Computed values

ordered Mg0.125Zn0.875O [Amm2], zinc-site gallium (site 3 of 4), 1 of 14 replaced
functional: DFT (PBEsol)
length of lattice vector a: 3.232 angstrom
lattice parameter b: 12.90 angstrom
c: 9.107 angstrom
average of the 4 shortest interatomic distances from the doping site: 1.887 angstrom
relative change in volume per atom: 0.733 %

TaWS4 (tantalum tungsten sulfide) [P-6m2], sulfur-site phosphorus (next to 3 Ta), 1 of 16 replaced
functional: rev-vdW-DF2
length of lattice vector a: 3.249 angstrom
c: 12.29 angstrom
average of the 3 shortest interatomic distances from the doping site: 2.461 angstrom
relative change in volume per atom: 0.060 %

ordered CuGaS1.5Se0.5 [C2]
functional: DFT (PBEsol)
length of lattice vector a: 11.95 angstrom
lattice parameter b: 5.370 angstrom
c: 5.385 angstrom
conventional-cell β: 116.6 °

ScFeRh intermetallic [Imma]
functional: DFT (PBE)
length of lattice vector a: 4.828 angstrom
lattice parameter b: 5.384 angstrom
c: 7.145 angstrom
density: 7.285 g/cm^3
mean nearest-neighbour (NN) spacing: 2.616 angstrom
average distance from Fe to its 6 nearest neighbors: 2.499 angstrom

ordered ZnS0.25Se0.25Te0.5 [P3m1], zinc-site boron (next to 1 S and 3 Te), 1 of 16 replaced
functional: DFT (PBE)
length of lattice vector a: 4.154 angstrom
c: 13.43 angstrom
average of the 4 shortest interatomic distances from the doping site: 2.262 angstrom
relative change in volume per atom: -1.650 %

silicon carbide (SiC) [R-3m]
functional: DFT (PBE)
length of lattice vector a: 3.101 angstrom
c: 16.03 angstrom
density: 2.992 g/cm^3
mean nearest-neighbour (NN) spacing: 1.762 angstrom
min. internuclear distance: 1.611 angstrom
measured: SiC (hexagonal, P63mc): density 3.17 g/cm³ (single crystal)

Fe2GeS2Se [Pc]
functional: DFT (PBEsol)
length of lattice vector a: 5.713 angstrom
lattice parameter b: 5.634 angstrom
c: 5.729 angstrom
density: 6.377 g/cm^3
mean nearest-neighbour (NN) spacing: 2.222 angstrom
conventional-cell β: 112.4 °

SrCaF4 [R-3m]
functional: DFT (PBEsol)
length of lattice vector a: 3.961 angstrom
c: 19.32 angstrom
density: 3.866 g/cm^3
mean nearest-neighbour (NN) spacing: 2.375 angstrom
min. internuclear distance: 2.332 angstrom

Ca2HfZrS6 [R3]
functional: DFT (PBE)
length of lattice vector a: 6.797 angstrom
c: 17.94 angstrom

PbAl2S4 (lead aluminum sulfide) [Cccm]
functional: DFT (PBEsol)
length of lattice vector a: 5.919 angstrom
lattice parameter b: 10.29 angstrom
c: 10.35 angstrom

LiMg2 [R32]
functional: DFT (PBE)
length of lattice vector a: 5.461 angstrom
c: 15.10 angstrom
density: 1.420 g/cm^3
mean nearest-neighbour (NN) spacing: 3.098 angstrom
min. internuclear distance: 3.096 angstrom

AlVTe4 (aluminum vanadium telluride) [P2/m]
functional: PBE+D3(BJ)
length of lattice vector a: 6.115 angstrom
lattice parameter b: 3.649 angstrom
c: 6.810 angstrom
density: 6.431 g/cm^3
mean nearest-neighbour (NN) spacing: 2.694 angstrom
conventional-cell β: 91.24 °

YLuCl6 (yttrium lutetium chloride), freestanding sheet
functional: DFT (PBEsol)
length of lattice vector a: 6.767 angstrom
thickness d from the bottommost to the topmost atom: 2.950 angstrom

LaYNb2O8 (lanthanum yttrium niobium oxide) [C2], oxygen-site nitrogen (site 4 of 4), 1 of 16 replaced
functional: DFT (PBE)
length of lattice vector a: 7.825 angstrom
lattice parameter b: 11.38 angstrom
c: 5.506 angstrom
average nearest-neighbor distance at the doped site: 1.972 angstrom
relative change in volume per atom: -0.095 %

nickel cobalt sulfide (NiCo2S4) [I4_1/amd], cobalt-site tin, 1 of 8 replaced
functional: DFT (PBEsol)
length of lattice vector a: 6.612 angstrom
c: 9.332 angstrom
average of the 6 shortest interatomic distances from the doping site: 2.493 angstrom
relative change in volume per atom: 4.906 %

In4Ga4SSe7 [Pm]
functional: PBE+D3(BJ)
length of lattice vector a: 6.700 angstrom
lattice parameter b: 3.873 angstrom
c: 16.35 angstrom
conventional-cell β: 90.00 °

Ba4Ti2PtO10 (barium titanium platinum oxide) [Cmce], titanium-site vanadium, 1 of 4 replaced
functional: DFT (PBE)
length of lattice vector a: 5.821 angstrom
lattice parameter b: 13.43 angstrom
c: 13.27 angstrom
average of the 5 shortest interatomic distances from the doping site: 1.922 angstrom
relative change in volume per atom: -0.423 %

CsHgSb (cesium mercury antimonide) [P6_3/mmc]
functional: DFT (r2SCAN)
length of lattice vector a: 4.897 angstrom
c: 11.80 angstrom

ordered Cd0.25Mg0.75Se0.25Te0.75 [Pmm2]
functional: DFT (PBEsol)
length of lattice vector a: 4.485 angstrom
lattice parameter b: 8.991 angstrom
c: 6.309 angstrom

InGaSe2 [P3m1], Sn substituting for Ga (site 2 of 4), 8.33% Sn
functional: r²SCAN+D3(BJ)
length of lattice vector a: 3.907 angstrom
c: 33.09 angstrom
average of the 4 shortest interatomic distances from the doping site: 2.731 angstrom
relative change in volume per atom: 1.312 %

Ca2Mg3Si (calcium magnesium silicide) [R-3m], silicon-site gallium, 1 of 4 replaced
functional: DFT (PBE)
length of lattice vector a: 5.966 angstrom
c: 14.72 angstrom
average of the 6 shortest interatomic distances from the doping site: 3.023 angstrom
relative change in volume per atom: 1.126 %

TiIrO4 (titanium iridium oxide) [Cmmm], iridium-site indium, 1 of 4 replaced
functional: DFT (r2SCAN)
length of lattice vector a: 6.496 angstrom
lattice parameter b: 6.515 angstrom
c: 3.073 angstrom
average of the 6 shortest interatomic distances from the doping site: 2.116 angstrom
relative change in volume per atom: 2.262 %

orthorhombic BaSi2 [Pnma], N substituting for Si (site 3 of 3), 1 in 16
functional: DFT (PBE)
length of lattice vector a: 9.109 angstrom
lattice parameter b: 6.738 angstrom
c: 11.47 angstrom
average of the 3 shortest interatomic distances from the doping site: 1.901 angstrom
relative change in volume per atom: -0.890 %

ordered BaZr0.5Ti0.5O3 [Fm-3m]
functional: DFT (r2SCAN)
length of lattice vector a: 8.191 angstrom

NaAg2 intermetallic [P6/mmm], silver-site cadmium, 1 of 18 replaced
functional: DFT (PBEsol)
length of lattice vector a: 4.863 angstrom
c: 2.813 angstrom
average of the 11 shortest interatomic distances from the doping site: 3.018 angstrom
relative change in volume per atom: 0.754 %

Pt2Mo-type VNi2 [Immm]
functional: DFT (PBEsol)
length of lattice vector a: 2.494 angstrom
lattice parameter b: 3.520 angstrom
c: 7.505 angstrom
density: 8.486 g/cm^3
mean nearest-neighbour (NN) spacing: 2.487 angstrom
min. internuclear distance: 2.485 angstrom
measured: a = 2.559, b = 3.549, c = 7.641 Å (diffraction, on the paper's own axes)

SrC2N2S2 [C2/c], strontium-site calcium, 1 of 4 replaced
functional: DFT (PBEsol)
length of lattice vector a: 9.858 angstrom
lattice parameter b: 6.464 angstrom
c: 7.922 angstrom
average of the 4 shortest interatomic distances from the doping site: 2.497 angstrom
relative change in volume per atom: -2.565 %

InAl2P3 [P3m1], Mg substituting for In, 1 in 4
functional: DFT (PBEsol)
length of lattice vector a: 3.930 angstrom
c: 9.811 angstrom
average of the 4 shortest interatomic distances from the doping site: 2.481 angstrom
relative change in volume per atom: -0.731 %

ordered CdS0.25Se0.5Te0.25 [P3m1], cadmium-site indium (next to 1 S and 3 Se), 1 of 16 replaced
functional: DFT (PBEsol)
length of lattice vector a: 4.353 angstrom
c: 14.19 angstrom
average of the 4 shortest interatomic distances from the doping site: 2.636 angstrom
relative change in volume per atom: 1.157 %

Bi4Te2Se [R-3m]
functional: PBE+D3(BJ)
length of lattice vector a: 4.387 angstrom
c: 40.89 angstrom

GaAlO3 (gallium aluminum oxide) [Cm], aluminum-site germanium (4-fold site), x_Ge = 16.7%
functional: DFT (PBE)
length of lattice vector a: 12.29 angstrom
lattice parameter b: 3.023 angstrom
c: 5.870 angstrom
average of the 4 shortest interatomic distances from the doping site: 1.903 angstrom
relative change in volume per atom: 2.398 %

boron carbide (B4C) [Cm]
functional: DFT (PBEsol)
length of lattice vector a: 8.747 angstrom
lattice parameter b: 5.583 angstrom
c: 5.030 angstrom
density: 2.556 g/cm^3
mean nearest-neighbour (NN) spacing: 1.609 angstrom
conventional-cell β: 118.7 °
measured: B4C (phase not stated): density 2.51 g/cm³ (ceramic, hot pressed, under 0.1% apparent porosity, minor secondary phases)